Calculated properties

BaCu₂SnSe₄ (Ama2, No. 40) (temperature: 300) was studied in Boltzmann equation in the hybrid HSE06, where its direction-averaged lattice thermal conductivity κ_lat at 300 K from the HSE06 phonon BTE equals 1.14 W/(m K), its LTC in the most thermally resistive direction at 300 K from the phonon Boltzmann equation at the HSE06 level equals 0.94 W/(m K), its lattice thermal conductivity anisotropy ratio κ_max/κ_min at 300 K (BTE, HSE06) equals 1.38, its avg. phonon linewidth/frequency (300 K, BTE, HSE06) equals 5.20 % and its coherence (tunnelling) conductivity normalised to total κ_L at 300 K (HSE06 + BTE) equals 13.16 %. Ca₃SiN₃ (R3̄, No. 148) was studied in r2SCAN, where its calculated density equals 2.95 g/cm^3, its formation energy with respect to competing phases equals 3 meV/atom and its E_coh per atom equals 4.87 eV per atom. Sr2Ga2O5 (Pbca) was studied in HSE06, where its high-frequency relative permittivity equals 3.19, its lowest zone-centre optical mode frequency equals 63 cm-1 and its highest zone-centre vibrational frequency including the LO shift equals 764 cm-1. Within HSE06, Al₂BiP (I4̄2d, No. 122) is found to have a largest principal value of the lattice thermal conductivity tensor at 300 K (HSE06, phonon BTE) of 24.18 W/(m K). Within HSE06, CuGa3As2Se2 (P-4m2) is found to have a calculated E_gap of 0.97 eV. Y₄Mg₃Ir₂ (P2/m, No. 10) was studied in LDA, where its volume per atom equals 23.5 A^3/atom. Within r²SCAN+rVV10, Rb₄Hf₃S₁₄ (C2/c, No. 15) is found to have a B_0 of 23 GPa. P₄Se₃ (Pnma, No. 62) was studied in HSE06+D3 (remark: with a line 92% as strong at 328 cm⁻¹), where its HSE06 frequency of the most intense IR mode equals 377 cm-1. Within r2SCAN, cubic CaZrF₆ (Fm3̄m, No. 225) is found to have a ΔE_f of -4.11 eV per atom. Within r2SCAN, the AgSn₄ (041) surface (Ccce, No. 68) is found to have a surface energy per unit area of 0.45 J/m^2. K₂NaTiOF₅ (I4mm, No. 107) was studied in r2SCAN, where its volume per atom equals 14.3 A^3/atom. MgNi₃P₂ (C2/m, No. 12) was studied in r2SCAN, where its fraction of the positive contribution to thermal expansion canceled by modes with negative Grüneisen parameters at 300 K (r2SCAN) equals 0.00 %, its mean linear thermal expansion coefficient at 300 K within the full quasi-harmonic approximation (r2SCAN) equals 13.7 ppm/°C and its adiabatic compression heating coefficient at 300 K calculated with the r²SCAN functional equals 3.79 K/GPa. Within r²SCAN+rVV10, the MoCr₂ (110) surface (Fd3̄m, No. 227) (ISPIN = 1) is found to have a surface energy per unit area of 3.65 J/m^2. Within r2SCAN, Rb6AlSb3 (P21/m) is found to have a volume per atom of 41.0 A^3/atom. Experiment gives Rb6AlSb3 (P21/m) a volume of 40.44 Å³/atom (diffraction). the Ho₅BeS₄ (100) surface (I4/m, No. 87) was studied in r2SCAN, where its surface energy per unit area equals 1.05 J/m^2. Within HSE06, tetragonal PdS is found to have a calculated E_gap of 0.88 eV. As measured, it has a band gap of 1.6 eV.